Computed values

| Crystal | Space group | System | Theory | Remark | Result | expt. |
|---|---|---|---|---|---|---|
| Hf3S4SeTe | - | free-standing 2D crystal | DFT (PBEsol) | - | electron affinity χ 5.06 eV | - |
| C3H12TlN | R3m, No. 160 | P = 3 GPa | PBEsol+D3(BJ)+SOC | - | theoretical E_g 3.89 eV | - |
| S4SnTe | P2/m, No. 10 | +3% shear, axes [100] and [010] | r²SCAN+D3(BJ) | doubtful | harmonic mean of the directional hole effective masses 0.584 m_0 | - |
| SnYZn | P6_3/mmc, No. 194 | ε_biax = +1% in the (0001) plane | AM05 | - | DOS within ~0.2 eV of E_F 0.471 states/eV per atom | - |
| BP | P6_3/mmc, No. 194 | ε_biax = +0.75% in the (0001) plane | HLE17 | - | harmonic mean of the directional hole effective masses 0.544 m_0 | - |
| B2Fe2Hf | I4/mmm, No. 139 | - | DFT (PBEsol) | - | length of lattice vector a 3.370 Å; lattice constant c 8.888 Å; ρ 10.26 g/cm³; nearest-neighbor distance averaged over all atoms 2.104 Å; d_min(Hf–first shell) 2.557 Å; maximum first-shell bond length around hafnium 2.789 Å | - |
| AlSb | Cmcm | - | WC | - | enthalpy of formation -0.01 eV/atom | AlSb (F-43m): formation enthalpy = -50.4 kJ/mol (298 K) |
| Al2GaTe3 | C2/m, No. 12 | - | DFT-LDA | - | theoretical lowest direct band-gap energy E_dir 1.336 eV | - |
| MgV2O4 | Cmcm | spins ferromagnetic | HSE06 hybrid DFT | - | net magnetic moment μ 0.57 μ_B/atom | - |
| BiSbW | C2/m, No. 12 | - | rev-vdW-DF2 | doubtful: it relaxed to a cell whose proportions differ from the given one's by over 8% | atomic volume 25.3 A^3/atom | - |
| Fe2Ni3Pt5 | C2/m, No. 12 | -2% strain applied along the [010] axis | MACE-MPA-0 (machine-learned potential) | - | energy relative to the unstrained structure 2.153 meV atom⁻¹; uniaxial normal stress (compression negative) -2.508 GPa | - |
| monoclinic benzene (C6H6) | - | P = 1.5 GPa | DFT-LDA | - | effective mass of electrons 1.03 m_0 | - |
| Ca2CrP3 | P-1 | -2% biaxial strain in the (001) plane | r²SCAN+rVV10 | - | atomic volume 19.6 A^3/atom | - |
| CrO8RbSe2 | P-3, No. 147 | - | HSE06 hybrid DFT | - | theoretical E_g 4.79 eV | - |
| F3TlYb | Pm-3m, No. 221 | - | SevenNet-l3i5 (machine-learned potential) | - | atomic volume 17.7 A^3/atom | - |
| Ni | Im-3m | - | BEEF-vdW | - | atomic volume 11.1 A^3/atom | Ni (Fm-3m): volume = 10.94 Å³/atom (293 K, diffraction) |
| Hf3N7Ta4 | C2/m, No. 12 | - | HISS | - | atomic volume 11.0 A^3/atom | - |
| Hg2Mg5S4Se3 | R3m, No. 160 | - | HSE06 hybrid DFT | - | atomic volume 25.1 A^3/atom | - |
| Au2CrPt9 | P4/mmm, No. 123 | - | r2SCAN meta-GGA | doubtful | atomic volume 15.5 A^3/atom | - |
| CdMn3Se2Te2 | R3m, No. 160 | P = 2 GPa | DFT (PBEsol) | not the ground state | dilatation ΔV/V -4.638 % | - |
| C6H8O4 | P-1, No. 2 | - | DFT-LDA | - | harmonic mean of the directional hole effective masses 3.746 m_0 | - |
| Ba2CoZnO2S2 | P3m1 | +2.4% biaxial strain in the (0001) plane | LAK | - | theoretical E_g 1.63 eV | - |
| Cu3N | Pm-3m | -0.8% biaxial strain in the (110) plane | DFT-LDA | - | energy relative to the unstrained structure 1.077 meV atom⁻¹; mean biaxial stress (tension positive) -1.611 GPa | - |
| Al3Pt2 | P-3m1, No. 164 | -1.2% strain applied along the [0001] axis | PET-OMat-S (machine-learned potential) | - | atomic volume 16.2 A^3/atom | - |